{"compound": "strontium zirconium hafnium oxide (Sr2ZrHfO6)", "space_group": "Amm2, no. 38", "system": "input geometry with Cm symmetry", "method": "r2SCAN meta-GGA", "remark": "doubtful: it includes the strain energy of another functional's geometry", "ΔE relative to Amm2 [meV atom⁻¹]": -0.01}
{"compound": "Zn3CdS3Se", "space_group": "Cm, no. 8", "method": "DFT-LDA", "remark": "doubtful: it includes the strain energy of another functional's geometry", "heat of formation [eV atom⁻¹]": -0.74}
{"compound": "titanium zirconium oxide (TiZrO4)", "space_group": "Cmmm, no. 65", "method": "WC", "computed VBM–CBM gap [eV]": 2.08, "expt.": "TiZrO4 (alloy, Pbcn): band gap = 3.65 eV (diffuse reflectance at room temperature)"}
{"compound": "indium aluminum antimonide (InAl4Sb5)", "space_group": "R3m, no. 160", "system": "at a pressure of 1 GPa", "method": "DFT (PBEsol)", "mean atomic volume [Å^3/atom]": 29.8}